Calculated properties

1. Mg6 O8 Si1 (Fm-3m, No. 225), (311) slab: DFT-r2SCAN (remark: may be polar) surface energy per unit area 2.23 J m-2
2. O6 Sn1 V2 (P-31m, No. 162): harmonic phonons in HSE06 (with PBEsol+U's Born charges) one-dimensional root-mean-square displacement of oxygen at 298 K (HSE06) 0.067 Å, O-projected mean phonon frequency ⟨ω⟩ from HSE06 475 1/cm
3. Sc2O2Se (P63/mmc): DFT-r2SCAN electronic dielectric permittivity εel (r2SCAN meta-GGA) 6.43
4. As1 Ga1 S1 Zn1 (R3m, No. 160): HSE06+D3 ΔEf -0.65 eV atom⁻¹
5. Ge1 Sb1 Te3 (R-3, No. 148): r2SCAN+rVV10 mean atomic volume 32.7 Å^3/atom
6. S1 Se3 Sn4 (Pm, No. 6): DFT-HSE06 computed smallest direct gap 1.35 eV [lab value: S1 Se3 Sn4 (alloy, Pnma): band gap 0.99 eV (77 K)]
7. S1 Sn1 Te1 (P2₁/c, No. 14): r2SCAN+rVV10 mean atomic volume 32.7 Å^3/atom
8. Se1 Si1 (Pmna, No. 53): DFT-r2SCAN total magnetic moment per atom 0.00 μB/atom